| crystal | symmetry | system | theory | result | measured |
|---|---|---|---|---|---|
| Ba2Sc2O5 | C2/m | - | MVS | theoretical smallest direct gap 4.556 eV | - |
| cubic ReO3 | Pm-3m | +0.5% uniaxial strain along [111] | MACE-MPA-0 (machine-learned potential) | volume 13.6 Å³/atom | unstrained ReO3 (Pm-3m): volume = 13.02 Å³/atom (diffraction) |